Computed values

At the HSE level, an arsenic dopant on a germanium site (AsGe) (site 3 of 3) in Si6Ge5Sn (P-4m2, no. 115) (1/20 substitution) shows a ΔE_sub of 0.52 eV.
According to r²SCAN, a gallium dopant on a tungsten site (GaW) in zinc tungsten oxide (ZnWO4) (P2/c, no. 13) (with 25% gallium) has a unit cell dimension a of 4.604 Å, a lattice parameter b of 5.721 Å, a length of lattice vector c of 4.976 Å, a mean dopant-site bond length (CN = 6) of 1.978 Å and a relative variation of the volume per atom of -0.328 %.
According to SCAN+rVV10, PdSeI2 (100) (P-1, no. 2) (12.3-Å-thick slab) has an ionisation energy of 5.58 eV.
According to MACE-MPA-0 (machine-learned potential), CaIrSn (P-62m) has an arithmetic mean of the Voigt and Reuss shear moduli of 32.36 GPa, a Young's modulus E in the Hill approximation of 85.66 GPa, an elastic stiffness coefficient c11 of 118.2 GPa, an elastic stiffness coefficient c12 of 66.66 GPa, an elastic stiffness coefficient c13 of 60.45 GPa and an elastic stiffness coefficient c33 of 116.5 GPa.
At the LDA level, the (101) surface of AuGaSe2 (P42/m) (17.6 Å film) shows an ionisation energy of 6.11 eV.
At the r²SCAN level, the (010) surface of SrPt2InSb (P21/m) (9.0 Å film) shows a mean nearest-neighbor separation of 2.743 Å, a distance between the top and bottom atomic planes of the slab of 7.834 Å and a separation of the closest pair of atoms of 2.642 Å.
According to vdW-DF3-opt2, the (11-20) surface of TaWMo2C4 (P3m1) (7.3 Å film) has a workfunction of 4.64 eV.
At the r2SCAN+SOC level, NiIrSi4 (R-3m, no. 166) shows an electronic DOS in a window of about ±0.4 eV centered on the Fermi energy of 0.214 states/eV per atom.
At the HSE level, a cadmium dopant on a zirconium site (CdZr) in Co7Zr4Ge6 (Im-3m, no. 229) (1/8 substitution) shows a ΔE_sub of 2.32 eV.
According to HSE, In5Te2Se2S (11-20) (R3m, no. 160) (4.2-Å-thick slab) has an electronic DOS in a window of about ±0.2 eV centered on the Fermi energy of 0.126 states/eV per atom.
At the MACE-MPA-0 (machine-learned potential) level, ZrV2Mn (Immm) shows an arithmetic mean of the Voigt and Reuss shear moduli of 34.52 GPa, a Young's modulus E in the Hill approximation of 96.03 GPa, a Poisson's ratio (Voigt–Reuss–Hill average) of 0.391, a longitudinal wave speed c_L in a polycrystal of 5.251 km/s, an aggregate shear-wave velocity V_S of 2.220 km/s and a Debye characteristic temperature from elastic data of 305.1 K.
According to r²SCAN, the (10-10) surface of RhPt2Zn (R-3m) (7.9 Å film) (remark: doubtful) has a spin polarization around the Fermi energy of -8.56 %.
According to r²SCAN, a (0001)-oriented surface of beryllium monoxide (BeO) (P63/m, no. 176) (5.5-Å-thick slab) has an ionisation energy of 7.76 eV.
According to GGA-PBEsol, a neutral Sb-on-Se antisite in AgCu2SbSe4 (I-42m) (32-atom cell, from the pure elements) has an E_f of 0.69 eV.
According to rVV10, a 2D sheet of Nb2TaHfS8 (C2/m, no. 12) (thickness of 2 layers) has an electronic DOS in a window of about ±0.2 eV centered on the Fermi energy of 0.395 states/eV per atom.
According to r²SCAN, Cu2PtFe (100) (I-4m2, no. 119) (5.5-Å-thick slab) has a specific surface energy of 1.98 J m-2.
According to r2SCAN+D3(BJ)-ATM, the (100) surface of BaNb2O6 (Pbam) (9.1 Å film) has a specific surface energy of 0.88 J m-2.
According to r2SCAN+D4, GaIn2BiS6 (010) (P21/m, no. 11) (7.6-Å-thick slab) has an EA of 4.18 eV.
According to GGA-PBEsol, Cu2AgNi (11-20) (R-3m, no. 166) (6.6-Å-thick slab) has a specific surface energy of 1.61 J m-2.
According to r²SCAN, NiZnYGe2 (100) (I-4m2, no. 119) (8.0-Å-thick slab) has an electronic DOS in a window of about ±0.2 eV centered on the Fermi energy of 0.486 states/eV per atom.
According to HSE, SnCa2S4 (Ama2, no. 40) has a unit cell dimension a of 9.740 Å, a lattice parameter b of 10.17 Å and a length of lattice vector c of 7.002 Å.
According to HSEsol, CoFe3Mn (Imm2, no. 44) has a computed energy band gap of 0.00 eV.
According to r2SCAN+SOC, SnPbS2 (010) (C2/m, no. 12) (16.4-Å-thick slab) (remark: doubtful: the cells may differ in a second way, such as a distortion that only some of them made, so their differences needn't come from the stated change) has an EA of 3.81 eV.
At the GGA-PBEsol level, a titanium dopant on a calcium site (TiCa) (next to 12 Al, 3 Ba and 1 Ca) in Al8Ca3Ba (P3m1, no. 156) (1/9 substitution) shows an electronic DOS in a window of about ±0.4 eV centered on the Fermi energy of 0.532 states/eV per atom, a spin polarization around the Fermi energy of 0.07 %, a total magnetization of the cell of 0.690 Bohr magnetons and a largest atomic spin magnetic moment of 0.603 Bohr magnetons.
At the HSE level, an aluminum dopant on a nickel site (AlNi) (site 1 of 2) in Ni2Zr2P3 (P-1, no. 2) (1/8 substitution) shows an electronic DOS in a window of about ±0.4 eV centered on the Fermi energy of 0.267 states/eV per atom.
According to r²SCAN, Ga5P3As2 (010) (Imm2, no. 44) (9.8-Å-thick slab) has a specific surface energy of 0.74 J m-2.
According to r²SCAN, Ti substituting for Ca in Ca2RhIn3 (R-3m) (1 in 8) (remark: doubtful) has an electronic DOS in a window of about ±0.4 eV centered on the Fermi energy of 0.548 states/eV per atom, a total magnetization of the cell of 1.669 Bohr magnetons and a largest atomic spin magnetic moment of 1.754 Bohr magnetons.
According to DD-RSH-CAM, T-yttrium orthoniobate has a computed largest eigenvalue gap in the neighborhood of the Fermi level of 6.761 eV and a computed highest occupied to lowest unoccupied eigenvalue gap of 6.761 eV. In experiments on YNbO4 (monoclinic fergusonite, C2/c), the band gap is 4.55 eV (powder, UV-vis diffuse reflectance).
According to r²SCAN, an arsenic dopant on a tellurium site (AsTe) (site 1 of 2) in Hf5S2Se6Te2 (P3m1, no. 156) (1/6 substitution) has an electronic DOS in a window of about ±0.4 eV centered on the Fermi energy of 0.128 states/eV per atom.
At the HSE level, pyrite-type SnN2 (001) (5.1-Å-thick slab) shows a mean nearest-neighbor separation of 1.678 Å, a distance between the top and bottom atomic planes of the slab of 3.473 Å and a separation of the closest pair of atoms of 1.462 Å.
According to HLE17, AuCo4Zr (F-43m, no. 216) has an electronic DOS in a window of about ±0.4 eV centered on the Fermi energy of 1.011 states/eV per atom, a spin polarization around the Fermi energy of -66.81 % and a largest atomic spin magnetic moment of 1.531 Bohr magnetons.
According to MACE-MPA-0 (machine-learned potential), Ca substituting for Y in Y2RuNi (P4/mmm) (1 in 16) has a ΔE_sub of 1.06 eV.